Computed values

DFT (PBE) gives gallium arsenide (GaAs) a shear modulus (VRH average) of 40.30 GPa, a Hill-averaged Young's modulus of 99.10 GPa, an elastic stiffness constant C11 of 99.12 GPa, an elastic stiffness constant C12 of 42.05 GPa, an elastic stiffness constant C44 of 50.79 GPa and an isotropic Poisson ratio (VRH) of 0.230. In the lab, it shows a shear modulus of 46.6 GPa, a Young's modulus of 119 GPa (single crystal), a C11 of 118.8 GPa (single crystal, 298 K, adiabatic), a C12 of 54 GPa (cubic, single crystal, 298 K, adiabatic), a C44 of 59.4 GPa (at room temperature, on a single crystal) and a Poisson's ratio of 0.24.
DFT (PBE) predicts that tungsten molybdenum carbide (W2Mo3C5) in P-6m2, hexagonal has a DOS within ~0.4 eV of EF of 0.201 states/eV per atom.
DFT-LDA gives the (010) surface of W3GeSi5 in Fmm2 (20.7 Å film) a calculated Eg of 0.00 eV.
DFT (PBEsol) gives the neutral point defect C(Si) (site 2 of 2) in WSiC2 in P3m1, trigonal (32-atom simulation cell) a DOS within ~0.4 eV of EF of 0.354 states/eV per atom.
revPBE predicts that GaInAsSb (11-20) in R3m, rhombohedral (8.8 Å thick film) has a conduction band minimum below the vacuum level of 3.89 eV.
PET-MAD-S 1.6+D3(BJ) (machine-learned potential) predicts that TiBr2Cl2 in P2, monoclinic has a ΔE_mix vs. P2/c TiCl4 and P2/c TiBr4 of -0.779 meV atom⁻¹.
rev-vdW-DF2 gives the point defect Br(Se) in WMoS3Se in R3m, rhombohedral (1 in every 4, with -1.5% equibiaxial strain parallel to (0001) in the ordered crystal's frame) a lattice constant a of 3.157 Å, a cell parameter along the c axis of 38.06 Å, an average nearest-neighbor distance at the 3-coordinate dopant site of 2.652 Å and a ΔV/V (per-atom volumes) of 0.665 %.
rev-vdW-DF2 predicts that a two-dimensional (2D) nanosheet of alpha-GeSe in Pnma, orthorhombic (3 monolayers) has a calculated direct band gap of 0.923 eV. In experiments on GeSe (Pnma), the smallest direct gap is 1.52 eV (nanostructure, 4 layers, diffuse reflectance).